First-principles data

At the RPBE level, a 2D sheet of iron bromide (FeBr2) shows a lowest optical phonon frequency at Γ (imaginary shown as negative) of 78.51 cm⁻¹. At the GFN1-xTB (tight binding) level, WSSe [Cm, No. 8] ((100) plane strained biaxially by -1.6%) shows an atomic volume of 17.4 A^3/atom. At the HSE06@PBE level, β-Si3N4 (-1.6% uniaxial strain parallel to [0001]) shows a computed electronic band gap of 5.94 eV. In the lab, unstrained Si3N4 (amorphous) shows a band gap of 5.0 eV (stoichiometric). At the PET-OMat-S (machine-learned potential) level, hexagonal diamond Si [P63/mmc, No. 194] (-0.5% uniaxial strain parallel to [1-100]) (remark: without LO-TO splitting) shows a highest phonon wavenumber at q = 0 (without LO–TO splitting) of 508 cm⁻¹. Measurements on unstrained Si (4-layer polytype, P63/mmc) find a highest zone-centre phonon of 516 cm⁻¹ (powder, Raman at room temperature). According to LDA, Lu2MnGeTe5 [P3m1, No. 156] (lattice parameters set to Sc2MnGeTe5 values) has a net magnetization of 0.54 μB per atom. According to PBE, iridium platinum nickel silicide (Ir2PtNiSi4) [Pm, No. 6] ((100) in-plane biaxial strain of -2.4%, no out-of-plane cell relaxation) has a density of electronic states g(E) within roughly 0.2 eV on either side of the Fermi level of 0.242 states/eV per atom and an average in-plane normal stress (+ tensile, − compressive) of -11.55 GPa. According to PBEsol, strontium niobium zirconium oxide (Sr2NbZrO6) [P4/mmm, No. 123] (at 15 GPa) has a lattice parameter a of 3.968 Å, a lattice constant c of 7.952 Å, a density of 6.040 g/cm3, an avg. NN distance rNN of 2.139 Å, a shortest bond length from O to its first coordination sphere of 1.952 Å and a maximum first-shell bond length around oxygen of 2.024 Å. At the LDA level, hP12-WB2 [P63/mmc, No. 194] ((10-10) plane strained biaxially by +1%) shows a density of electronic states g(E) within roughly 0.4 eV on either side of the Fermi level of 0.292 states/eV per atom. According to PBE+SOC, a sheet of GeS2 has a CBM depth below vacuum of 4.30 eV. According to MACE-MPA-0 (machine-learned potential), AuAg3 [P-6m2] has an E_form of -0.02 eV/atom. At the PBEsol level, indium gallium aluminum sulfide (InGa2AlS6) [Cm, No. 8] shows a computed electronic band gap of 1.03 eV. At the PET-OMAD-S (machine-learned potential) level, InSbPAs [Pmm2, No. 25] ((010) plane strained biaxially by +1.5%) shows a total energy per atom referenced to zero strain of 2.461 meV atom⁻¹ and an average in-plane normal stress (+ tensile, − compressive) of 0.922 GPa. According to PBE, ordered Sn0.125Si0.875 [P-4m2, No. 115] has a modulus of rigidity (Hill average) of 53.98 GPa, a VRH Young's modulus of 132.0 GPa, a C11 of 159.9 GPa, a C12 of 26.52 GPa and a C13 of 51.57 GPa. According to B3PW91, ordered Sn0.5Ge0.5 [P63mc, No. 186] ((11-20) in-plane biaxial strain of +2.4%, no out-of-plane cell relaxation) has a computed direct band gap of 0.341 eV. At the AM05 level, Zn4GeSiO8 [P3m1] shows an E_form of -1.69 eV/atom. At the bond-order (force field) level, CdZnTe2 [R3m] (-3.6% biaxial strain in the (0001) plane, other dimensions held) shows a lowest optical phonon frequency at Γ (imaginary shown as negative) of 60.81 cm⁻¹. At the HSE06 level, FeTeO4 [Cmmm] (remark: not the ground state) shows a maximum spin magnetic moment on a single atom of 3.984 μB. At the PBE level, the La-Y-Al compound LaY3Al8 [C2/m, No. 12] shows a density of electronic states g(E) within roughly 0.4 eV on either side of the Fermi level of 0.514 states/eV per atom and a relative energy E_rel (reference: P-4m2 ordering) of -4.450 meV atom⁻¹. According to LDA, calcium manganese selenide (CaMn2Se3) [P-3m1, No. 164] (remark: not the ground state) has a density of electronic states g(E) within roughly 0.2 eV on either side of the Fermi level of 0.512 states/eV per atom, a spin polarization near EF of 27.17 % and a maximum spin magnetic moment on a single atom of 4.163 μB. At the GW (G₀W₀@PBE) level, magnesium cadmium zinc sulfide (MgCdZnS3) [P3m1, No. 156] shows a computed electronic band gap of 2.83 eV. According to PBEsol, ZrGeO4 [Cmmm] (at 6 GPa) has a computed direct band gap of 1.446 eV. According to PBE, cesium indium lead fluoride (CsInPb2F6) [R3, No. 146] has an atomic volume of 22.6 A^3/atom. At the PBE level, InGaNAs [P3m1, No. 156] shows a lowest optical phonon frequency at Γ (imaginary shown as negative) of 24.34 cm⁻¹. According to PBE+D3(BJ), AlB3N4 [P-6m2, No. 187] has a lattice parameter a of 2.710 Å, a density of 2.248 g/cm3, an avg. NN distance rNN of 1.564 Å, a shortest bond length from Al to its first coordination sphere of 1.564 Å and a maximum first-shell bond length around aluminum of 1.564 Å. According to r²SCAN, ordered Sn0.4Ge0.2Si0.4 [Imm2, No. 44] (-1.2% uniaxial strain parallel to [100]) has an atomic volume of 25.9 A^3/atom. At the PBE level, niobium nickel carbide (Nb3Ni3C) [Fd-3m, No. 227] shows a lattice parameter a of 11.39 Å. In experiments on it, a = 11.698 Å (eta (filled Ti2Ni type)). According to PBEsol, the Ce-La-Ru compound CeLaRu4 [F-43m, No. 216] (at 12 GPa) (remark: doubtful) has a density of electronic states g(E) within roughly 0.2 eV on either side of the Fermi level of 0.884 states/eV per atom. According to PBE, Ga4NP3 [P-4m2, No. 115] (applied [100]–[001] shear of +2.25%) has a harmonic mean of the directional hole effective masses of 0.170 m₀, a total energy per atom referenced to zero strain of 2.018 meV atom⁻¹ and a tangential stress of 1.570 GPa. According to PBE, ordered Cd0.5Zn0.5H2 [Cmmm, No. 65] has an atomic volume of 10.3 A^3/atom. At the rev-vdW-DF2 level, Zr2Mo2Se3Te5 [P3m1, No. 156] (lattice parameters set to W2Mo2Se3Te5 values) shows an avg. NN distance rNN of 2.721 Å and an avg. NN distance at the Zr site (6 neighbors) of 2.781 Å. According to PBEsol, Pb3S2Se [P-3m1, No. 164] has a lattice parameter a of 4.220 Å, a lattice constant c of 10.34 Å, a density of 7.966 g/cm3 and an avg. NN distance rNN of 2.971 Å. At the PBE+D3(BJ) level, ordered InSe0.5S0.5 [P-6m2, No. 187] shows a C13 of 12.89 GPa, a C33 of 37.18 GPa, a C44 of 9.02 GPa and a ν_VRH of 0.276.